Within PBE+D3, trigonal Se [P3221] (at 6 GPa) is found to have an atomic volume of 21.7 Å³ per atom. Experimentally, Se (P3121) at ambient pressure has a volume of 26.10 Å³/atom (diffraction).
Mn [Im-3m] was studied in PBE (remark: not the ground state), where its density of electronic states g(E) within roughly 0.2 eV on either side of the Fermi level equals 2.055 states/eV per atom, its average v_F equals 2.605 10⁵ m/s, its spin polarisation in the vicinity of the Fermi level equals 53.41 %, its shear modulus (VRH average) equals 57.53 GPa, its Young's modulus (Voigt–Reuss–Hill average) equals 160.1 GPa and its elastic modulus C11 equals 261.8 GPa. In experiments on Mn (I-43m), the shear modulus is 77 GPa and the Young's modulus is 197.7 GPa (polycrystal, 298 K).
B20 RuGe [P213] (+3% biaxial strain in the (001) plane, other dimensions held) was studied in PBEsol, where its total energy per atom referenced to zero strain equals 29.14 meV per atom and its average in-plane normal stress (+ tensile, − compressive) equals 10.65 GPa.
CaMgF4 [P4/mmm] (+2% biaxial strain parallel to (100)) was studied in PBE0@PBE, where its calculated min. direct gap equals 9.119 eV.
Within MACE-MPA-0 (machine-learned potential), BaSr2Nb3O9 [P4/mmm] is found to have an incompressibility of 166 GPa.
Ba3Ti2O7 [Fmm2] (-1% biaxial strain parallel to (001)) was studied in rigid-ion Morse (force field) (remark: doubtful), where its atomic volume equals 14.1 Å³ per atom.
BeMg3Hg3S7 [R3m] (+1% biaxial strain in the (0001) plane) was studied in LDA, where its atomic volume equals 22.2 Å³ per atom.
Within WC, Sn4SSe2Te [Pmm2] is found to have a ΔH_f of -0.44 eV per atom.